compound  space group  case  method  remark  result  observed
zinc tin oxide (ZnSnO3)  C2/m  (100)-oriented surface, 19.0 Å film  DFT (PBE)  -  γ_surf 0.6 J/m²  -
AsGa5InP5  P3m1  -  DFT (r2SCAN)  -  calculated largest spacing between adjacent energy levels near the Fermi level 1.325 eV; calculated gap between the highest occupied and lowest unoccupied levels 1.325 eV  -
Pd4S4SeTe3  P1  -  HSEsol  doubtful: it includes the strain energy of another functional's geometry  ΔH_mix relative to PdSeS (Pca21) and PdTeS (Pca21) -25.17 meV/atom  -
BrInO3Sn  Pmmm  Sn-site Bi (Bi(Sn)), 1 in 4  DFT (PBEsol)  -  density of states N(E) averaged over approximately EF ± 0.4 eV 0.260 states/eV per atom  -
(100) B2GaN3 surface  Imm2  6.8 Å film  HSE06@PBE  -  calculated band gap 3.4 eV  -
half-Heusler NiSiTi  -  -  MACE-MPA-0+D3(BJ) (machine-learned potential)  -  lowest ω_opt(Γ) (< 0 if imaginary) 257.1 cm^-1  -
PtPd3Ni2Si3  Amm2  (010) surface, 10.6 Å film  DFT (PBEsol)  -  γ_surf 2.1 J/m²  -
CSi3Sn2  Imm2  -  DFT (PBEsol)  -  volume per atom 20 Å^3/atom  -
Si2N2O  Cmc21  neutral Si vacancy, 30-atom cell  HSE06@PBE  -  calculated largest spacing between adjacent energy levels near the Fermi level 4.047 eV; calculated gap between the highest occupied and lowest unoccupied levels 0.996 eV; total spin moment per cell 4 Bohr magnetons; maximum site-projected spin moment 0.363 Bohr magnetons  -
V3Cr intermetallic  Fm-3m  -  DFT (r2SCAN)  -  density of states N(E) averaged over approximately EF ± 0.4 eV 1.355 states/eV per atom  -
tungsten molybdenum silicide (WMo2Si6)  C222  Si-site P (P(Si)) (next to 4 Mo, 5 Si and 1 W), 1 in 24  PET-OMAD-S (machine-learned potential)  -  substitution energy E_sub 0.5 eV  -
HfTiSi2  Pmn21  Al substituting for Si (next to 3 Hf, 2 Si and 4 Ti), 1 in 16  DFT (r2SCAN)  -  substitution energy E_sub 0.7 eV  -
cobalt nickel silicide (CoNiSi4)  R-3m  Si-site Zn (Zn(Si)) (4-fold site), 1 in 16  PET-OMAD-S (machine-learned potential)  -  substitution energy E_sub 0.6 eV  -
Fe4CoNi2 intermetallic  R-3m  (0001)-oriented surface, 17.2 Å film  MEAM (force field)  -  γ_surf 2.4 J/m²  -
(11-20) ordered Sc0.75In0.25N surface  R-3m  6.5 Å film  DFT (PBE)  -  γ_surf 2.1 J/m²  -
AsO4P  Pnma  two-dimensional structure, 2 layers  r2SCAN+D3(BJ)  -  electron affinity χ 4.4 eV  -
Tl2VCS  P-6m2  (11-20) surface, 3.5 Å film  DFT (r2SCAN)  -  maximum site-projected spin moment 0.958 Bohr magnetons  -
Cd2GaTaP4  Pmm2  -  DFT (PBEsol)  -  lattice parameter along the a axis 3.938 Å; unit cell dimension b 8.004 Å; cell parameter along the c axis 5.824 Å  -
LuYNi2In intermetallic  Amm2  (010)-oriented surface, 3.8 Å film  DFT (PBEsol)  -  mean nearest-neighbour distance 2.486 Å; slab thickness d between the centres of the outermost atoms 2.352 Å; closest atom–atom distance 2.395 Å  -
(11-20) CaClH surface  P6_3/mmc  7.7 Å film  PW91  -  calculated band gap 3.5 eV  -
Mo3PtSe3Te5  Pm  -  DFT (PBE)  -  calculated band gap 0.0 eV  -
aluminum gallium oxide (AlGaO3)  Cm  -  DFT (PBEsol)  -  mass density 4.804 g/cm3; mean nearest-neighbour distance 1.827 Å; lattice parameter along the a axis 12.04 Å; unit cell dimension b 2.984 Å; cell parameter along the c axis 5.738 Å; angle between the a and c axes of the conventional cell 103.9 deg  -
calcium cadmium phosphide (CaCd2P2)  P-3m1  (11-20)-oriented surface, 4.3 Å film  PBE0@PBE  -  calculated minimum direct energy gap 2.433 eV  bulk CaCd2P2 (P-3m1): band gap = 1.58 eV (powder, photoluminescence)
potarite (HgPd)  P4/mmm  Hg-site In (In(Hg)), 1 in 16  vdW-DF-cx  -  density of states N(E) averaged over approximately EF ± 0.4 eV 0.315 states/eV per atom  -
scandium indium aluminum nitride (ScInAlN3)  P3m1  N-site S (S(N)) (next to 3 Al and 3 Sc), 1 in 12  SevenNet-0 (machine-learned potential)  -  substitution energy E_sub 0.9 eV  -
PdIn2 intermetallic  I4/mmm  (010)-oriented surface, 7.3 Å film  optB88-vdW  -  γ_surf 0.7 J/m²  -
ordered Sn0.1Ge0.2Si0.7  Cm  neutral vacant Si site (Va(Si)) (site 7 of 7), 30-atom cell, from the pure elements  DFT (PBEsol)  doubtful: it includes the strain energy of another functional's geometry  formation energy 2.6 eV  -
Cl2CoH4O2  C2/m  Co-site Fe (Fe(Co)), 1 in 4  DFT (r2SCAN)  -  calculated largest spacing between adjacent energy levels near the Fermi level 1.289 eV; calculated gap between the highest occupied and lowest unoccupied levels 0.325 eV  -
HfSSe  P-6m2  Se-site Cl (Cl(Se)), 1 in 8  PBE+D3(BJ)  -  substitution energy E_sub -1.1 eV  -
TaSiC2  P3m1  As substituting for C (next to 4 Ta), 1 in 16  rev-vdW-DF2  -  density of states N(E) averaged over approximately EF ± 0.4 eV 0.271 states/eV per atom  -
(11-20) ordered CdSe0.5Te0.5 surface  P3m1  6.6 Å film  DFT (LDA)  -  electron affinity χ 4.1 eV  -
Ga6Te4SeS  -  sheet  DFT (PBEsol)  -  ionization energy 5.2 eV  -